Simulation summary

* K2O7Zn6 (P42/mnm, #136), under biaxial strain of -2.4% in the (001) plane, other dimensions fixed: HSE06@PBE calculated band gap 2.68 eV
* caesium hexafluorotitanate (P-3m1, #164): LDA+U volume 16.5 Å³/atom [experiment: volume = 18.59 Å³/atom (295 K, diffraction)]
* P2ScTa (P-3m1, #164), +1% (0001) biaxial strain: PBEsol density of states within about 0.2 eV of the Fermi level 0.329 states/eV per atom, energy relative to the unstrained cell 2.235 meV/atom, mean in-plane stress, positive in tension 2.131 GPa
* Ba2Cu3O8Y (P4/mmm, #123), +0.75% (100) biaxial strain: PBEsol density of states within about 0.4 eV of the Fermi level 0.528 states/eV per atom, energy relative to the unstrained cell 0.707 meV/atom, mean in-plane stress, positive in tension 1.387 GPa
* Ga5PAs4 (R3m), +1.5% biaxial strain in the (0001) plane: r2SCAN calculated band gap 0.90 eV [experiment: unstrained GaP0.2As0.8 (alloy, F-43m): band gap = 1.65 eV (300 K, direct, electroreflectance)]
* CdPbS2 (P3m1, #156), under 1 GPa pressure: WC hole mass (harmonic mean over directions) 0.750 m_e
* PtSnTe4, isolated sheet: r2SCAN electron affinity 4.80 eV
* Ti4CoAl7 (Imm2), -4.5% biaxial strain in the (001) plane: PBE lattice constant a 3.710 Å, lattice constant b 3.738 Å, lattice constant c 24.95 Å, density 4.216 g/cm³, mean distance to the nearest neighbour 2.638 Å, shortest distance from Ti to its first shell of neighbours 2.634 Å